Calculated properties

As measured, unstrained HfS2 (1T, CdI2-type, P-3m1) has a band gap of 1.99 eV (300 K, optical absorption). We ran HSE06+D3(BJ) on 1T-hafnium(IV) sulfide (space group P-3m1) (+1.2% shear strain between [1-100] and [11-20]) and found that its theoretical band gap is 1.82 eV.
When Ir5Ni (space group P4/mmm) is calculated with TM, the theoretical band gap is 0.00 eV.